When B4 MgS is calculated with DFT-PBE, the elastic constant C33 is 79.83 GPa, the elastic constant C44 is 18.70 GPa, the Poisson's ratio (Hill average) is 0.342, the longitudinal speed of sound in a polycrystal is 6.319 km/s, the transverse speed of sound in a polycrystal is 3.096 km/s and the elastic Debye temperature is 363.7 K.

We ran DFT-PBE on diamond-cubic Si (Fd-3m) (at 8 GPa) and found that its shear modulus (Hill average) is 64.53 GPa, its Young's modulus (Hill average) is 164.5 GPa, its elastic constant C11 is 185.4 GPa, its elastic constant C12 is 89.54 GPa and its elastic constant C44 is 78.75 GPa. In the lab, Si (Fd-3m) at ambient pressure shows a shear modulus of 66.2 GPa, a Young's modulus of 179 GPa, a C11 of 165.8 GPa (single crystal, 300 K) and a C12 of 64 GPa (single crystal, 300 K). In the lab, Si (cubic, Fd-3m) at ambient pressure shows a C44 of 79.6 GPa (single crystal, 298 K).

We ran MACE-MPA-0 (machine-learned potential) on InAlS3 (R3c, #161) and found that its volume is 19.8 Å³/atom.

When HfZrSe3Te (P21/m) is calculated with PBE+D3(BJ), the volume is 25.5 Å³/atom.

We ran DFT-PBEsol on W2GeSi3 (C2/m) and found that its volume is 13.8 Å³/atom.

When Hf2Nb2TiC5 (I4mm, #107) (under 4 GPa) is calculated with DFT-PBE, the density of states within about 0.2 eV of the Fermi level is 0.271 states/eV per atom.

We ran PBE+U on Gd3OSF5 (Pm, #6) and found that its largest spin moment on one atom is 6.840 μB.

When LiMgPt4 (P-6, #174) (+2.4% biaxial strain parallel to (0001)) is calculated with DFT-PBEsol, the lattice constant a is 4.854 Å, the lattice constant c is 4.447 Å, the density is 14.85 g/cm³, the mean distance to the nearest neighbour is 2.744 Å, the shortest distance from Mg to its first shell of neighbours is 2.760 Å and the longest distance from Mg to its first shell of neighbours is 2.802 Å.

We ran DFT-PBEsol on Mn2AuSi (P4/mmm, #123) and found that its density of states within about 0.4 eV of the Fermi level is 0.684 states/eV per atom and its largest spin moment on one atom is 2.295 μB.

We ran DFT-PBE on PtFe3 (P2/m, #10) and found that its net magnetic moment is 2.15 μB/atom. Experiment gives Fe0.75Pt0.25 (Pm-3m) a saturation moment per atom of 2.15 μB.

We ran DFT (LDA) on a sheet of SrBiO2F (remark: doubtful: it includes the strain energy of another functional's geometry) and found that its formation energy is -2.52 eV/atom.

When TiTaNbN3 (Imm2, #44) (+2.4% biaxial strain parallel to (010)) is calculated with rSCAN, the density of states within about 0.2 eV of the Fermi level is 0.322 states/eV per atom.